PET-MAD-S 1.6 (machine-learned potential) gives As$_2$Bi$_3$SbY$_6$ in C2/m, No. 12 (uniaxial strain ∥ [100]: -3%) a volume of 28 Å³ per atom. mBEEF gives HfIr5Al4 in P4/mmm a volume of 14 Å³ per atom. DFT-LDA gives BaVNiAs$_2$ (barium vanadium nickel arsenide) in I$\bar{4}$m2, No. 119 (ferromagnetic alignment) a volume of 20 Å³ per atom. r2SCAN meta-GGA gives Sr4SeTe3 in Cmmm a volume of 36 Å³ per atom. r²SCAN+D3(BJ) gives HfPtSnS6 in Cm a volume of 21 Å³ per atom. DFT (PBEsol) predicts that Mg5HgS4Se2 in P3m1 (-1.5% biaxial strain in the (11-20) plane) has a volume of 24 Å³ per atom. Measurements on unstrained Ca2SnO4 (Pbam) find a volume of 13.02 Å³/atom (diffraction). MS-B86bl predicts that Ca$_2$SnO$_4$ (calcium orthostannate) in Pbam, No. 55 (biaxially strained by +1.5% in the (010) plane) has a volume of 14 Å³ per atom. GFN1-xTB (tight binding) gives NbSi4C5 in R3m a volume of 12 Å³ per atom. DFT (PBEsol) predicts that Hg$_2$S$_5$Se$_2$Zn$_5$ in R3m, No. 160 (biaxially strained by +1.6% in the (0001) plane) has a volume of 22 Å³ per atom. Experimentally, TaAl3 (I4/mmm) has a volume of 15.75 Å³/atom (293 K, diffraction). HSE06 hybrid DFT predicts that D022 tantalum trialuminide has a volume of 16 Å³ per atom. DFT (PBEsol) predicts that VNi$_2$Si (vanadium nickel silicide) in P2$_1$/m, No. 11 (P = 15 GPa) has a volume of 11 Å³ per atom. SevenNet-0 (machine-learned potential) predicts that La4IrRh3Au2 in Cm has a volume of 24 Å³ per atom. HSE06 hybrid DFT predicts that the Mg-Zr-Pd compound MgZrPd$_2$ in Fm$\bar{3}$m, No. 225 has a volume of 17 Å³ per atom. r2SCAN meta-GGA gives As$_3$GeInZn in Cm, No. 8 a volume of 24 Å³ per atom. HSE06 hybrid DFT gives the Hf-Pd-Al compound Hf$_3$Pd$_2$Al$_3$ in P$\bar{6}$2m, No. 189 (uniaxial strain ∥ [1$\bar{1}$00]: -3%) a volume of 18 Å³ per atom. PET-OMat-S (machine-learned potential) predicts that Bi2RuTiO6 in C2/m (at 8 GPa) has a volume of 12 Å³ per atom.